At the r2SCAN level, LuPrSn6 (space group P4/mmm, tetragonal) shows a magnetization M of 0.33 Bohr magnetons per atom.
At the HSE06 level, a freestanding sheet of InCr2FeO4F4 (remark: not the ground state) shows a magnetization M of 0.92 Bohr magnetons per atom.
According to LAK, CrFePtNi (space group P4mm, tetragonal) (on the lattice of MoFePtNi) has a magnetization M of 1.68 Bohr magnetons per atom.
According to LDA (VWN), SnVS3Se (space group P3m1) (at 6 GPa) has a magnetization M of 0.00 Bohr magnetons per atom.
At the PBE+U level, Ni2WO6 (space group P4_2/mnm, tetragonal) shows a magnetization M of 0.22 Bohr magnetons per atom.
According to LDA, CsKMoF6 (space group F-43m, cubic) (+0.8% uniaxial strain along [111]) has a magnetization M of 0.22 Bohr magnetons per atom.
According to PBE, MnFePd3Ni3 (space group P-4m2, tetragonal) (+1% uniaxial strain along [110]) has a magnetization M of 1.20 Bohr magnetons per atom.
At the PBEsol level, stannite copper manganese tin sulfide (space group I-42m, tetragonal) shows a magnetization M of 0.60 Bohr magnetons per atom. Experiment gives it a saturation moment per atom of 0.5875 μB (in a saturating field, 1.4 K, vibrating-sample magnetometry).
According to PBE+U, Gd2Ru2Ga (space group Cmce, orthorhombic) has a magnetization M of 2.83 Bohr magnetons per atom.
According to PBE, L10 NiFe has a magnetization M of 1.62 Bohr magnetons per atom. When NiFe (alloy, Fm-3m) is measured, the saturation moment per atom is 1.64 μB (magnetic induction).
At the LDA level, Mn2Zn2N (space group Cmmm, orthorhombic) (remark: not the ground state) shows a magnetization M of 0.59 Bohr magnetons per atom.
According to WC, FeCo3PtNi3 (space group P-4m2) has a magnetization M of 1.23 Bohr magnetons per atom.
At the r2SCAN level, Sr4Cr6MoO16 (space group C2, monoclinic) shows a magnetization M of 0.00 Bohr magnetons per atom.
At the PBEsol level, Co4ZnPb (space group P-6m2, hexagonal) shows a magnetization M of 0.88 Bohr magnetons per atom.
At the LAK level, wurtzite MnO (space group P63mc) (spins ferromagnetic) shows a magnetization M of 2.50 Bohr magnetons per atom.
At the PW91 level, Cr2SSe (space group P3m1, trigonal) (on the lattice of Mn2SSe) shows a magnetization M of 2.00 Bohr magnetons per atom.
According to rSCAN, TaNbCo4 (space group F-43m, cubic) (spins ferromagnetic) (remark: doubtful) has a magnetization M of 1.03 Bohr magnetons per atom.
At the PBE level, Mn2SbBi (space group P-6m2, hexagonal) shows a magnetization M of 1.69 Bohr magnetons per atom.
At the PBEsol level, MnFe6Co (space group P4/mmm, tetragonal) (-1.5% biaxial strain in the (001) plane) shows a magnetization M of 2.04 Bohr magnetons per atom.
At the LDA level, BaTiIr6Si4 (space group P6/mmm, hexagonal) shows a magnetization M of 0.05 Bohr magnetons per atom.
At the PBE level, rutile-type iron(II) fluoride (+2% uniaxial strain along [100], other dimensions held) shows a magnetization M of 0.00 Bohr magnetons per atom. Experimentally, FeF2 (amorphous) has a saturation moment per atom of 1.3 μB (film, approximate; saturated at high field, below 21 K, magnetization).
According to PBEsol+U, HfVSe4 (space group P2_1/c, monoclinic) has a magnetization M of 0.20 Bohr magnetons per atom.
According to r2SCAN, NaCrSe2 (space group C2/m, monoclinic) (remark: not the ground state) has a magnetization M of 0.00 Bohr magnetons per atom. When NaCrSe2 (R-3m) is measured, the saturation moment per atom is 0.75 μB (single crystal, in a saturating field, 2 K, SQUID magnetometry).
According to PBE+U, lutetium chromite (space group R-3c, rhombohedral) has a magnetization M of 0.00 Bohr magnetons per atom.
According to PBE+U, GdCu5In (space group Pnma) has a magnetization M of 1.05 Bohr magnetons per atom.
At the PBE+U level, MgCoO3 (space group Pm-3m) (remark: doubtful) shows a magnetization M of 0.50 Bohr magnetons per atom.
At the PBEsol level, 2H-barium manganite (space group P6_3/mmc, hexagonal) (+1% biaxial strain in the (10-10) plane) (remark: not the ground state) shows a magnetization M of 0.60 Bohr magnetons per atom.
According to PBE, bismuth vanadate (space group P-4m2, tetragonal) (on the lattice of BiTaO4) has a magnetization M of 0.02 Bohr magnetons per atom.
At the PBEsol level, B2 MnPd (space group Pm-3m, cubic) (remark: not the ground state) shows a magnetization M of 2.24 Bohr magnetons per atom.
According to PBEsol, Fe13Si3 (space group Pm-3m) has a magnetization M of 1.43 Bohr magnetons per atom.
At the PBE level, MnFeCo3Ni3 (space group P4mm, tetragonal) shows a magnetization M of 1.32 Bohr magnetons per atom.
At the rev-vdW-DF2 level, Fe3Pt2Ni3 (space group P4mm, tetragonal) shows a magnetization M of 1.38 Bohr magnetons per atom.